Computed values

V3Mo2Cr4 (P-3m1), at 15 GPa
functional: DFT (PBEsol)
density of states N(E) averaged over approximately E_F ± 0.2 eV: 0.543 states/eV per atom

LaIr2Ga2 (P4/nmm, tetragonal)
functional: DFT (LDA)
remark: doubtful: it includes the strain energy of another functional's geometry
formation energy from the elements: -0.73 eV atom⁻¹

Mg2Sc2Ta (I4/mmm, tetragonal)
functional: revTPSS
remark: doubtful: it includes the strain energy of another functional's geometry
formation energy from the elements: 0.05 eV atom⁻¹

AgCu2LaBi2 (P-3m1, trigonal)
functional: DFT (r2SCAN)
density of states N(E) averaged over approximately E_F ± 0.2 eV: 0.077 states/eV per atom

titanite-type CaGe2O5 (C2/c, monoclinic)
functional: DFT (PBEsol)
volume: 11.4 A^3/atom
experiment: CaGe2O5 (P1): volume = 11.28 Å³/atom (diffraction)

Ga5P3Se3 (Pmm2, orthorhombic)
functional: DFT (PBEsol)
harmonic average of the effective mass of holes over crystal directions: 0.455 mₑ

HfW3C2N2 (R-3m, rhombohedral), using the HfTi3C2N2 cell parameters
functional: PET-OMat-S (machine-learned potential)
bulk modulus: 349 GPa

LiOsCl6 (R-3m, rhombohedral), under 1 GPa pressure
functional: hybrid DFT (HSE06)
remark: doubtful: the cells may be in different spin or electronic states, so their differences needn't come from the stated change
net spin moment: 0.38 Bohr magnetons per atom

InAl3P3As (P3m1, trigonal)
functional: vdW-DF
remark: doubtful: it includes the strain energy of another functional's geometry
formation energy from the elements: -0.57 eV atom⁻¹

L12 AgCu3 (Pm-3m, cubic)
functional: HSE12s
arithmetic mean of the Voigt and Reuss shear moduli: 39.02 GPa
VRH Young's modulus: 104.0 GPa
elastic stiffness c11: 130.7 GPa
elastic stiffness c12: 90.06 GPa
elastic stiffness c44: 60.26 GPa
VRH Poisson's ratio: 0.333

Si2Te (Cmcm, orthorhombic)
functional: rVV10
volume: 26.5 A^3/atom

Sc4IrAg2Zn (R-3m, rhombohedral), under 8 GPa pressure
functional: OFR2
density of states N(E) averaged over approximately E_F ± 0.2 eV: 0.645 states/eV per atom

PbSi5C3Ge3 (P3m1, trigonal), using the SnSi5C3Ge3 cell parameters
functional: DFT (r2SCAN)
remark: doubtful
density of states N(E) averaged over approximately E_F ± 0.4 eV: 0.191 states/eV per atom

CrCo2 (Cmcm, orthorhombic)
functional: hybrid DFT (HSE06)
density of states N(E) averaged over approximately E_F ± 0.2 eV: 0.602 states/eV per atom

V2Cr3 (I4/mmm)
functional: LAK
remark: doubtful: it includes the strain energy of another functional's geometry
formation energy from the elements: 0.28 eV atom⁻¹

CaWO3 (P2_1/c, monoclinic)
functional: DFT (PBEsol)
density of states N(E) averaged over approximately E_F ± 0.4 eV: 0.295 states/eV per atom